Simulation summary

Formula, Space group, System, Functional, Remark, Result, expt.
SiN2, Pa-3, "boron substitutional on nitrogen, site fraction 1/16", PBEsol, -, M_tot per cell 1.904 Bohr magnetons, -
Tl2PbHfS4, C2/c, "neutral thallium vacancy defect, 32-atom supercell", HSE06, -, theoretical width of the largest electronic gap close to EF 1.585 eV; theoretical E_gap (HOMO-LUMO) 0.000 eV, -
MoCr, Fd-3m, "(311) surface, 7.2 Å film", PBEsol, -, surface energy γ 3.63 J/m2, -
HfVS2Se2, Pm, "sheet, 2 layers", HISS, -, magnetic moment 0.20 μ_B/atom, -
MgTi2Ni3, P4/mmm, -, r2SCAN, -, volume per atom 13.8 Å³ per atom, -
Hf5NbFe4, P4/mmm, -, PET-OMat-S (machine-learned potential), -, E_f -0.24 eV per atom, -
ordered Cd0.8Zn0.2Se0.4Te0.6, Imm2, "(010) surface plane, d_slab = 4.4 Å", HSE06, -, ionisation energy 5.88 eV, -
InAl7PAs7, Cm, "neutral Al vacancy (site 1 of 5), 32-atom cell, from the pure elements", LDA, doubtful: it includes the strain energy of another functional's geometry, formation enthalpy 4.05 eV, -
FeBi2HfO6, P21/c, -, revPBE0, doubtful, theoretical width of the largest electronic gap close to EF 3.503 eV, -
HfNb2V3N6, P3m1, "neutral hafnium vacancy defect, 48-site supercell, all Δμ = 0 relative to the elemental phases", PBEsol, -, formation enthalpy 1.69 eV, -
ScZr4N5, I4/m, "(110) surface, 20.3 Å film", r2SCAN, -, surface energy γ 2.34 J/m2, -
Ba4TeI4, C2/m, "(010) surface plane, d_slab = 7.3 Å", PBEsol, -, surface energy γ 0.37 J/m2, -
ordered LiCu3Zr0.5Ti0.5Te4, F-43m, -, PBEsol, -, directionally averaged hole effective mass (harmonic mean) 0.419 m_e; max. Γ phonon freq. (computed cell) 374.9 cm-1; median energy of optical transitions 3.519 eV; mixing energy relative to LiCu3TiTe4 and LiCu3ZrTe4 in the P-43m structure 0.989 meV per atom, -
barite (BaSO4), -, "neutral oxygen vacancy defect (site 2 of 3), 48-site supercell, all Δμ = 0 relative to the elemental phases", optB88-vdW, doubtful: it includes the strain energy of another functional's geometry, formation enthalpy 2.63 eV, -
Mg2CuF8, C2/m, -, LDA+U, -, highest spin magnetic moment among all atomic sites 0.625 Bohr magnetons, -
PtTe2, C2/m, "niobium substitutional on platinum, site fraction 1/12", HSE06+D3(BJ), -, density of states within about 0.4 eV of the Fermi energy 0.269 states/eV per atom, -
Y4PdAg2Ga, R-3m, "(10-10) surface, 7.2 Å film", r2SCAN, -, mean nearest-neighbor separation 2.950 angstrom; film thickness measured between the outermost atomic centers 5.832 angstrom; minimum interatomic distance 2.775 angstrom, -
MnPt6Ni5, P2/m, "(001) surface, 19.4 Å film", PBEsol, -, surface energy γ 1.97 J/m2, -
WTi3Mo2C6, C2/m, "(100) surface plane, d_slab = 4.6 Å", HSE06, doubtful: it includes the strain energy of another functional's geometry, surface energy γ 3.37 J/m2, -
Li2AcBS4, I-42m, -, PBEsol, without LO-TO splitting, highest phonon wavenumber at q = 0 (without LO–TO splitting) 622 cm-1, -
Au2Zn2Al, Cmc21, "(010) surface plane, d_slab = 13.7 Å", HSE06, -, work function φ 4.32 eV, -
HfCoSi3, Cmmm, -, vdW-DF-cx, -, density of states within about 0.2 eV of the Fermi energy 0.278 states/eV per atom, -
Ti2Nb2C3, C2/m, "(001) surface plane, d_slab = 5.3 Å", PBEsol, -, surface energy γ 2.74 J/m2, -
Fe2Ge, P-62m, "Al substituting for Fe (12-fold site), 1 in 18", PBEsol, -, density of states within about 0.4 eV of the Fermi energy 0.806 states/eV per atom; spin polarization near EF -52.52 %; M_tot per cell 32.16 Bohr magnetons; highest spin magnetic moment among all atomic sites 2.303 Bohr magnetons, -
In2GaSb3, Cm, "neutral gallium vacancy defect, 30-atom supercell", r2SCAN, -, average outward movement of the atoms coordinating the defect site -0.279 angstrom; maximum displacement of a host atom from its unrelaxed position 0.336 angstrom, -
Mg2La3Au3Sn, Amm2, "(010) surface plane, d_slab = 19.6 Å", PBEsol, -, density of states within about 0.2 eV of the Fermi energy 0.721 states/eV per atom, -
ZrTa2, P63/mmc, "(10-10) surface plane, d_slab = 4.8 Å", HSE06, -, theoretical Eg 0.00 eV, -
HoCrO4, I41/amd, -, PBEsol, doubtful, cell parameter a 7.105 angstrom; c 6.169 angstrom; calculated density 5.992 g/cc; mean nearest-neighbor separation 1.783 angstrom; minimum interatomic distance 1.679 angstrom, "a = 7.119, c = 6.256 Å (powder X-ray diffraction)"
TaW3SSe7, Cm, -, vdW-DF-cx, doubtful: the cell's symmetry or starting geometry may have kept it from a lower structure, density of states within about 0.4 eV of the Fermi energy 0.279 states/eV per atom, -
Zr3NbCu2, P4/mmm, -, r2SCAN+D3(BJ)-ATM, -, E_f -0.02 eV per atom, -
Ca3Ni2Zn2Sb4, P-3m1, "neutral Zn-on-Ca antisite (9-fold site), 33-atom cell", HSE12s, -, density of states within about 0.4 eV of the Fermi energy 0.347 states/eV per atom, -
ordered Ga0.25Al0.75P0.5As0.5, Cmm2, "germanium substitutional on gallium, site fraction 1/4", r2SCAN, -, ΔE_sub 1.84 eV, -